Calculated properties

tetragonal Sc2Ge (P4/nmm), in the unit cell of Ti2Ge
functional: hybrid DFT (HSE06)
density of states N(E) averaged over approximately E_F ± 0.2 eV: 0.310 states/eV per atom

tetragonal Ni2Ga (I4/mcm), under 8 GPa pressure
functional: CHGNet 0.3.0 (machine-learned potential)
volume: 12.0 Å3/atom

BaMgAg2Au (Imm2)
functional: DFT-PBEsol
lowest zone-center optical phonon frequency (negative if imaginary): 62.65 cm^-1
λ: 0.329
300 K electron mean free path: 9.837 nm

orthorhombic KAuO2 (potassium aurate(III)) (Cmcm), +0.75% biaxial strain parallel to (001)
functional: DFT-PBEsol
volume: 19.5 Å3/atom
measured: unstrained KAuO2 (Pmmm): volume = 15.75 Å³/atom (diffraction)

rhombohedral Ga2PbBr6 (R3)
functional: SevenNet-0+D3(BJ) (machine-learned potential)
remark: without LO-TO splitting
highest optical phonon frequency at Γ: 259 cm^-1

CsCl-type iron monosilicide, under 12 GPa pressure
functional: DFT (r2SCAN)
a-axis length: 2.692 Å
mass per unit volume: 7.145 g/cm^3
average nearest-neighbor distance ⟨d_NN⟩: 2.331 Å
shortest center-to-vertex distance in the Fe coordination polyhedron: 2.331 Å
distance from iron to the furthest atom in its first coordination sphere: 2.331 Å
relative volume change: -3.967 %
measured: FeSi (P213) at ambient pressure: density = 6.1 g/cm³; FeSi (Pm-3m): a = 2.77 Å (film, X-ray diffraction)

tetragonal NbSiAs (P4/nmm), in the unit cell of NbSiSb
functional: hybrid DFT (HSE06)
remark: without LO-TO splitting
highest optical phonon frequency at Γ: 340 cm^-1

monoclinic LaYTl2S4 (P2/m)
functional: MACE-MPA-0 (machine-learned potential)
remark: without LO-TO splitting
highest optical phonon frequency at Γ: 252 cm^-1

orthorhombic Zr2Al3 (Fdd2)
functional: DFT (r2SCAN)
density of states N(E) averaged over approximately E_F ± 0.2 eV: 0.524 states/eV per atom

tetragonal InAl2P2Sb (I-4m2), under 2 GPa pressure
functional: DFT-PBEsol
computed band gap: 0.86 eV

rhombohedral CaSrF2 (R-3m)
functional: PET-MAD-S 1.6 (machine-learned potential)
Hill shear modulus: 28.32 GPa
VRH-averaged elastic modulus E: 70.60 GPa
elastic stiffness constant C11: 80.01 GPa
elastic stiffness constant C12: 32.22 GPa
elastic stiffness constant C13: 21.75 GPa
elastic stiffness constant C33: 107.6 GPa

orthorhombic Pd3Cu5 (Cmmm), uniaxial strain ε = +0.8% along [001]
functional: DFT (LDA)
remark: doubtful
density of states N(E) averaged over approximately E_F ± 0.2 eV: 0.409 states/eV per atom

trigonal CGe2Si5 (P3m1)
functional: DFT (LDA)
lowest zone-center optical phonon frequency (negative if imaginary): 74.46 cm^-1

cubic EuPo (europium polonide) (Fm-3m)
functional: hybrid DFT (HSE06)
max. atomic spin moment m_s: 6.997 μ_B

Na3ScO3 (Pm-3m)
functional: DFT-PBEsol
CBM effective mass: 0.40 m_0

Li2O (Fm-3m)
functional: HSE06+BSE
binding energy of the lowest zero-momentum exciton: 0.968 eV
lowest bright exciton energy: 6.205 eV
real part of the complex refractive index at 589 nm with excitonic effects: 1.811
measured: refractive index = 1.644 (at 589 nm, handbook value)